We ran DFT-PBEsol on orthorhombic Hf1 O6 Sr2 Zr1 (Pmm2) (P = 9 GPa) (remark: doubtful) and found that its hole mass (harmonic mean over directions) is 1.257 m_e.
When rhombohedral Ga1 N2 Sc1 (R-3m) (in the ScAlN2 lattice) is calculated with DFT-PBE, the mean electronic relative permittivity is 8.648.
We ran DFT-PBE on orthorhombic As1 Ga6 P5 (Pmm2) ((100) plane strained biaxially by +1.6%, remaining dimensions unchanged) and found that its energy relative to the unstrained cell is 5.601 meV/atom and its mean in-plane stress, positive in tension is 2.734 GPa.
When rhombohedral S8 Sn3 Ti1 (R-3m) (in the ZrSn3S8 lattice) is calculated with DFT (r2SCAN), the theoretical band gap is 0.75 eV.
When orthorhombic Au1 Bi1 O6 V2 (Pmm2) is calculated with DFT-PBEsol, the formation energy is -1.64 eV/atom.
When trigonal C3 Hf1 Mo2 Nb3 (P3m1) is calculated with DFT (r2SCAN), the formation energy is -0.50 eV/atom.
When trigonal Al2 Ga2 S1 Se3 (P3m1) (P = 3 GPa) is calculated with PBE+D3(BJ), the theoretical band gap is 0.78 eV.
When cubic Ge1 Ni4 O8 Si1 (F-43m) is calculated with mBJ, the largest spin moment on one atom is 1.785 μB.
When ZrNbO4 (P4/mmm) (+1.12% shear strain between [110] and [001]) is calculated with optB88-vdW, the theoretical band gap is 0.00 eV.
We ran SevenNet-l3i5 (machine-learned potential) on orthorhombic C1 N5 Nb7 W1 (Amm2) and found that its volume is 12.2 Å³/atom.
When CoFePt2Ni4 (Pmmm) (+1.6% biaxial strain in the (001) plane) is calculated with MACE-MPA-0 (machine-learned potential), the energy relative to the unstrained cell is 5.186 meV/atom and the mean in-plane stress, positive in tension is 4.043 GPa.
We ran PBE0@PBE on trigonal Mg1 O2 Zn1 (P3m1) and found that its theoretical band gap is 4.08 eV. In experiments on Mg0.5Zn0.5O (alloy), the band gap is 4.5 eV (film, metastable solid solution).
We ran rSCAN on orthorhombic Ge2 O8 Si1 Sn1 (Imm2) (P = 4 GPa) and found that its theoretical smallest direct gap is 2.739 eV.
When GeSiO4 (F-43m) is calculated with PET-OMat-S (machine-learned potential), the lowest optical phonon at the zone centre (negative if imaginary) is -116.5 cm⁻¹.
We ran hybrid DFT (HSE06) on cubic BAs (F-43m) (+3.38% [110]/[001] shear strain) and found that its theoretical smallest direct gap is 3.708 eV. Experiment gives unstrained BAs (zinc blende, F-43m) a smallest direct gap of 4.12 eV (300 K, spectroscopic ellipsometry).
When rhombohedral Bi1 Na1 O6 Ti2 (R3) is calculated with MACE-MPA-0 (machine-learned potential), the volume is 12.1 Å³/atom.